Computed values

## InGa4P5 in I-4
PBEsol results
polycrystalline shear wave velocity: 3.328 km s⁻¹
θ<sub>D</sub> from elastic constants: 398.5 K

## ordered W<sub>0.25</sub>Mo<sub>0.75</sub>Se<sub>2</sub> in P-6m2
LDA results
mean atomic volume: 19.6 A^3/atom

## rock-salt ZrN in Fm-3m
r2SCAN results
mean atomic volume: 12.1 A^3/atom
measured: volume = 11.99 Å³/atom (diffraction)

## Sn2Ge3Si3 in Cm, +1.6% uniaxial strain along [001], other dimensions held
MACE-MPA-0 (machine-learned potential) results
elastic strain energy: 1.867 meV/atom
σ (uniaxial, tension positive): 1.486 GPa

## In6N5P in P3m1, -1.6% biaxial strain in the (0001) plane
PBEsol results
electronic DOS in a window of about ±0.4 eV centered on the Fermi energy: 0.075 states/eV per atom
elastic strain energy: 6.226 meV/atom
mean in-plane stress (negative in compression): -3.551 GPa

## rutile TiO<sub>2</sub>, -1.6% uniaxial deformation along [001]
GFN1-xTB (tight binding) results
CBM effective mass: 1.13 m0
measured: unstrained TiO2 (anatase, I41/amd): electron mass = 1 m_e (single crystal)

## In2GaAlP4 in P-42m
B3LYP results
calculated band gap E<sub>g</sub>: 2.38 eV
measured: Al0.25Ga0.25In0.5P (alloy, F-43m): band gap = 2.25 eV (disordered alloy, at direct-indirect crossover composition)

## NiAs-type NbS in P63/mmc
PET-OMAD-S (machine-learned potential) results
remark: doubtful: it relaxed to a cell whose proportions differ from the given one's by over 8%
arithmetic mean of the Voigt and Reuss shear moduli: 75.32 GPa
isotropic Young's modulus in the Voigt–Reuss–Hill (VRH) scheme: 198.1 GPa
C<sub>11</sub>: 282.0 GPa
C<sub>12</sub>: 109.8 GPa
C<sub>13</sub>: 133.5 GPa
C<sub>33</sub>: 292.9 GPa

## Nb2Cu in P4/mmm
SevenNet-l3i5 (machine-learned potential) results
remark: doubtful: it relaxed to a cell whose proportions differ from the given one's by over 8%
heat of formation: 0.56 eV per atom

## CSi3 in P3m1
PET-MAD-S 1.6 (machine-learned potential) results
mean atomic volume: 14.5 A^3/atom

## Au5Sb in R32
PBEsol results
remark: doubtful
c: 14.02 Å
average nearest-neighbor distance: 2.881 Å

## LaNbO<sub>4</sub> in P-4m2
HSEsol results
calculated band gap E<sub>g</sub>: 2.73 eV
measured: LaNbO4 (monoclinic fergusonite, C2/c): band gap = 4.35 eV (powder, UV-vis diffuse reflectance)

## C40 TiSi<sub>2</sub> in P6<sub>2</sub>22
optB88-vdW results
electronic DOS in a window of about ±0.2 eV centered on the Fermi energy: 0.426 states/eV per atom

## ordered K<sub>0.5</sub>Li<sub>0.5</sub>TaO<sub>3</sub> in R3, (0001) biaxial strain, ε<sub>∥</sub> = +1.5%, ε<sub>⊥</sub> = 0
PBEsol results
remark: without LO-TO splitting
highest Γ-point phonon frequency: 930 cm^-1

## Cs5NaSe3 in P-62m, on the lattice of Rb5NaSe3
PBE results
calculated band gap E<sub>g</sub>: 1.38 eV

## HfGeTi<sub>2</sub>O<sub>8</sub> in Pmm2
optB86b-vdW results
calculated smallest direct gap: 2.306 eV